Calculated properties

Nb1 O6 Si2 (P3̄1m), [0001] axis strained uniaxially by -0.75% by DFT-r2SCAN -> mean transverse normal strain 0.184 %
Sn3O4 (P21/c), +0.75% uniaxial strain along [001] by rev-vdW-DF2 -> calculated electronic band gap 2.03 eV [observed: Sn3O4 (P21/c): band gap 2.61 eV (nanostructure, diffuse reflectance)]
S1 Se7 Sn2 Ti2 (P3m1) by r²SCAN+D3(BJ) -> volume 23.5 Å^3/atom
Co4 Ni1 Rh3 (P4mm), [110] axis strained uniaxially by -2.25% by DFT-r2SCAN -> near-Fermi-level density of states (DOS, window half-width ≈ 0.2 eV) 1.033 states/eV per atom, spin polarization near the Fermi level -32.08 %, maximum site-projected spin moment 1.993 μB
Cd6 S1 Se6 Sn1 (R3m) by DFT-r2SCAN -> near-Fermi-level density of states (DOS, window half-width ≈ 0.4 eV) 0.086 states/eV per atom, Hill shear modulus 30.81 GPa, VRH-averaged elastic modulus E 80.38 GPa, C11 108.5 GPa, C12 48.42 GPa, C13 48.81 GPa
F2 H4 Ni1 O2 (C2/m) by LDA+U -> net magnetization 0.22 μB/atom
Ag₂MoO₄ (silver orthomolybdate) (Fd3̄m) by DFT-PBEsol -> calculated smallest direct gap 1.831 eV [observed: optical gap 3.38 eV (the highest of five samples, the lowest being 3.30 eV, at an unstated temperature, by diffuse reflectance, on a powder)]
Au2HgSiS3Te (Cm) by DFT-HSE06 -> calculated smallest direct gap 0.991 eV
O6 Sb1 Sc1 Zn2 (R3) by DFT-HSE06 (remark: doubtful) -> hole effective mass mh* harmonically averaged over directions 3.258 mₑ
Ag10 S1 Se1 Te4 (C2), P = 3 GPa by PET-OMAD-S (machine-learned potential) -> volume 22.8 Å^3/atom
Cu1 F6 Rh1 (C2/m), C2/m configuration, 100% heteroatomic pairs by DFT-HSE06 -> net magnetization 0.25 μB/atom
Al8 As1 N7 (Fmm2) by DFT-PBEsol -> bulk modulus B0 171 GPa
Bi2 Li1 Nb1 O6 (R3), R3 configuration, 50% heteroatomic pairs by DFT (LDA) (remark: doubtful: it includes the strain energy of another functional's geometry) -> energy relative to the R3 ordering with 71% unlike pairs 14.39 meV/atom
Te2O2SeS (Pm), +2% biaxial strain in the (001) plane by TASK -> hole effective mass mh* harmonically averaged over directions 0.960 mₑ, median of the energy distribution of optical transitions 5.031 eV
As2 La2 Mn1 S2 Zn1 (P4̄m2), -0.5% isotropic strain within the (100) plane by DFT-HSE06 -> maximum site-projected spin moment 4.231 μB
hexagonal La2O3 (P-3m1), +2.4% shear strain between [0001] and [1-100] by DFT-HSE06 -> calculated electronic band gap 5.29 eV [observed: unstrained La2O3 (P-3m1): band gap 6.0 eV]